Calculated properties

Task: estimate the MACE-MPA-0 (machine-learned potential) result for Nb4ZnC2As (P-6m2) (-0.75% biaxial strain in the (0001) plane).
Answer: V/N 14.7 Å³/atom

Measurements on unstrained ZnS (4-layer polytype, P63mc) find a volume of 19.81 Å³/atom (diffraction).
Task: estimate the HSE result for 4H-ZnS (under uniaxial strain of -2% in the [1$\bar{1}$00] direction).
Answer: V/N 19.7 Å³/atom

Task: estimate the PET-OMat-S (machine-learned potential) result for Ti4Ni4GeSi3 (Pm) (-0.5% uniaxial strain along [100]).
Answer: V/N 13.4 Å³/atom

Task: estimate the HISS result for In2BiSe (P4/mmm).
Answer: V/N 27.4 Å³/atom

Q: What does r²SCAN give for NaIn2Cl3 (Immm)?
A: The V/N is 28.6 Å³/atom.

Q: What does GGA-PBEsol give for Ge1 Ni2 Si1 Ti2 (P2$_1$/m, no. 11) (at 12 gigapascals)?
A: The V/N is 12.4 Å³/atom.

Q: What does HSE give for Ge1 K2 Se4 Zn1 (P4/nbm, no. 125)?
A: The V/N is 27.0 Å³/atom.

Q: What does SCAN give for Ag1 Bi1 Br6 Cs2 (Fm$\bar{3}$m, no. 225) ((001) biaxial strain, ε = +2.4%)?
A: The V/N is 37.1 Å³/atom.